DFT results

1. CuAlS2 (Fdd2, no. 43): DFT-HSE06 theoretical band gap 3.20 eV [experiment: CuAlS2 (I-42d): band gap = 3.5 eV (optical absorption and thermoreflectance)]
2. ScLuO3 (R-3c, no. 167): DFT-HSE06 theoretical band gap 4.70 eV
3. Ti3STe5 (P3m1, no. 156), +1% biaxial strain in the (0001) plane: rev-vdW-DF2 theoretical band gap 0.00 eV
4. CrPd8 (I4/mmm, no. 139), spins ferromagnetic: rVV10 theoretical band gap 0.00 eV
5. rutile SnO2 (P42/mnm, no. 136), +1.6% uniaxial strain along [110], other dimensions held: DFT-r2SCAN theoretical band gap 1.61 eV [experiment: SnO2 (P42/mnm): band gap = 3.7 eV (n-type)]
6. NbW2Se2Te4 (P3m1, no. 156): DFT-HSE06 theoretical band gap 0.00 eV
7. CuCrS2 (R3m, no. 160): DFT (LDA) theoretical band gap 0.00 eV [experiment: CuCrS2 (R3m): band gap = 0.83 eV (nanostructure, UV-vis-NIR absorption)]
8. LaPtSbO6 (P-31m, no. 162): DFT-PBEsol theoretical band gap 0.75 eV
9. ordered Hf0.75Zr0.25S2 (R-3m, no. 166), +2.4% uniaxial strain along [1-100]: DFT (LDA) theoretical band gap 0.88 eV
10. TiRh2Al5 (Cm, no. 8), +1.6% uniaxial strain along [001]: HSE03+SOC theoretical band gap 0.00 eV
11. LaSe2 (Pma2, no. 28): DFT-HSE06 theoretical band gap 0.64 eV [experiment: LaSe2 (P21/c): band gap = 1.06 eV (film, optical transmission)]
12. Nb6FeBi2 (P-62m, no. 189), -1.5% biaxial strain in the (11-20) plane: r2SCAN+rVV10+SOC theoretical band gap 0.00 eV
13. Pd2AgCu2In (P-6m2, no. 187), at 16 GPa: DFT-HSE06 theoretical band gap 0.00 eV
14. CaCoAs2 (P4/nmm, no. 129), at 6 GPa: PBEsol+DMFT theoretical band gap 0.00 eV
15. AgIn (R-3m): SCAN theoretical band gap 0.00 eV
16. Ca2MnO3 (Immm, no. 71), +3.6% uniaxial strain along [010]: DD-r2SCANH theoretical band gap 4.79 eV